At the AM05 level, an Ir substitutional on Mg in MgLa2GeO6 [R-3] (site fraction 1/4) shows a calculated widest band gap in the vicinity of the Fermi level of 1.801 eV and a calculated energy gap between occupied and unoccupied states of 0.000 eV.
At the rigid-ion Morse (force field) level, calcium metagermanate [R-3] shows a cell volume per atom of 11.6 Å^3/atom. Measurements on CaGeO3 (Pnma) find a volume of 10.32 Å³/atom (diffraction).
According to DFT-r2SCAN, a neutral missing Sb atom in Ta2NbSb [P4_2/mmc] (supercell of 32 atoms) has an average outward movement of the atoms coordinating the defect site of -0.032 angstrom and a largest host-atom relaxation distance of 0.051 angstrom.
According to DFT-PBEsol, ThNpO2Se2 [Imma] (remark: doubtful) has a calculated Eg of 0.00 eV.
According to r²SCAN+D3(BJ)-ATM, a BaZn2Sb2(11-20) slab [P-3m1] (4.5 Å thick film) has a surface energy per unit area of 0.49 J m-2.
At the DFT-PBEsol level, the (10-10) surface of LaCuIn [P-62m] (19.3 Å film) shows a WF of 2.87 eV.
According to DFT-HSE06, Cd5S3Te2 [R3m] has a calculated widest band gap in the vicinity of the Fermi level of 0.697 eV and a calculated energy gap between occupied and unoccupied states of 0.697 eV. Experiment gives CdS0.6Te0.4 (alloy) an optical gap of 1.54 eV (film, direct allowed transition, Tauc plot).
At the DFT-HSE06 level, Ba2IrO4 [I4/mmm] shows a N(E) within ~0.4 eV of EF of 0.378 states/eV per atom.